First-principles data

| crystal | space group | system | method | remark | result | experiment |
|---|---|---|---|---|---|---|
| Mn5Fe5Ga2 | C2/m | Mo substituting for Fe (next to 3 Fe, 3 Ga and 6 Mn), 20% Mo | r2SCAN | doubtful | N(E) within ~0.4 eV of E_F 0.908 states/eV per atom; spin polarization around the Fermi energy -19.69 %; net spin magnetisation per cell 22.57 μ_B; highest spin magnetic moment among all atomic sites 2.983 μ_B | - |
| Au1 Rh3 Zn4 | #47 | point defect Ni_{Au}, 1/4 substitution | r2SCAN+rVV10 | - | N(E) within ~0.4 eV of E_F 0.364 states/eV per atom | - |
| iron monoaluminide (FeAl) | #221 | - | r2SCAN+rVV10 | - | N(E) within ~0.4 eV of E_F 1.025 states/eV per atom; spin polarization around the Fermi energy -78.77 %; highest spin magnetic moment among all atomic sites 0.814 μ_B | ordered moment 0 μB (for Fe) |
| La4 O7 Rh1 | #12 | neutral point defect V_{O} (site 3 of 4), cell size N_atoms = 36 | r2SCAN+D3(BJ)-ATM | - | N(E) within ~0.4 eV of E_F 0.158 states/eV per atom | - |
| Mg2Pt3Si | R-3m | - | r2SCAN | - | N(E) within ~0.4 eV of E_F 0.245 states/eV per atom; modulus of rigidity (Hill average) 73.03 GPa; Young's modulus E in the Hill approximation 191.1 GPa; C11 293.3 GPa; C12 102.5 GPa; C13 97.62 GPa | - |
| Bi1 N2 Sn1 Ti4 | #187 | neutral point defect V_{Bi}, cell size N_atoms = 32 | LDA | - | N(E) within ~0.4 eV of E_F 0.637 states/eV per atom | - |
| Au3 Cu2 Ge1 | #123 | - | AM05 | - | N(E) within ~0.4 eV of E_F 0.327 states/eV per atom | - |
| FeOs2RuAl8 | Pm | - | rMGGAC | - | N(E) within ~0.4 eV of E_F 0.281 states/eV per atom; spin polarization around the Fermi energy 9.11 %; highest spin magnetic moment among all atomic sites 1.922 μ_B | - |
| LaAg3Zn2 | P63/mmc | - | r2SCAN+SOC | - | N(E) within ~0.4 eV of E_F 0.466 states/eV per atom | - |
| Co7 Ni3 Pd4 | #156 | point defect Zn_{Co} (site 1 of 7), 3.57% Zn doping | SOGGA11 | - | N(E) within ~0.4 eV of E_F 1.280 states/eV per atom; spin polarization around the Fermi energy -55.55 %; net spin magnetisation per cell 57.06 μ_B; highest spin magnetic moment among all atomic sites 1.789 μ_B | - |
| Al15 Co1 Ir16 | #225 | - | PBEsol | - | N(E) within ~0.4 eV of E_F 0.330 states/eV per atom; spin polarization around the Fermi energy -28.74 %; highest spin magnetic moment among all atomic sites 1.669 μ_B | - |
| Cr1 S8 Sb3 | #166 | - | vdW-DF-C09 | - | N(E) within ~0.4 eV of E_F 0.286 states/eV per atom; spin polarization around the Fermi energy -12.25 %; highest spin magnetic moment among all atomic sites 1.985 μ_B | - |
| Hf1 N4 Ti1 Zr2 | #12 | - | rev-vdW-DF2 | - | N(E) within ~0.4 eV of E_F 0.377 states/eV per atom | - |
| Cu2PbTe3 | Cm | - | PBEsol | - | N(E) within ~0.4 eV of E_F 0.529 states/eV per atom | - |
| Ga3 Hf1 Tl6 Zr2 | #69 | - | rev-vdW-DF2 | - | N(E) within ~0.4 eV of E_F 0.379 states/eV per atom | - |
| triiron silicide (Fe3Si) | #225 | point defect Co_{Si}, 1/8 substitution | HSE06 | - | N(E) within ~0.4 eV of E_F 0.353 states/eV per atom; spin polarization around the Fermi energy -37.51 %; net spin magnetisation per cell 65.63 μ_B; highest spin magnetic moment among all atomic sites 2.938 μ_B | - |
| Fe1 Mg2 O4 | #141 | - | r2SCAN | - | N(E) within ~0.4 eV of E_F 0.386 states/eV per atom; spin polarization around the Fermi energy 99.99 %; highest spin magnetic moment among all atomic sites 3.320 μ_B | - |
| Co1 Si1 Ta1 | #62 | - | TM | - | N(E) within ~0.4 eV of E_F 0.436 states/eV per atom | - |
| bct indium | - | point defect Bi_{In}, 1/32 substitution | r2SCAN | - | N(E) within ~0.4 eV of E_F 0.395 states/eV per atom | - |
| Mg3 Pt12 Sc1 | #123 | - | WC | - | N(E) within ~0.4 eV of E_F 0.766 states/eV per atom | - |
| Cu4 Hf1 Y1 | #123 | point defect Ag_{Cu} (10-fold site), 12.5% Ag doping | r2SCAN+SOC | - | N(E) within ~0.4 eV of E_F 0.364 states/eV per atom | - |
| Al2 Ba1 Ga2 Sr1 | #99 | point defect Ge_{Ga} (site 1 of 2), 1/8 substitution | r2SCAN+D3(BJ) | - | N(E) within ~0.4 eV of E_F 0.318 states/eV per atom | - |
| Al3 Ni1 Pt1 | #156 | - | SCAN+rVV10 | - | N(E) within ~0.4 eV of E_F 0.228 states/eV per atom | - |
| silver indium selenide (AgInSe2) | #166 | point defect Bi_{Se}, 7.14% Bi doping | optB88-vdW | - | N(E) within ~0.4 eV of E_F 0.350 states/eV per atom | - |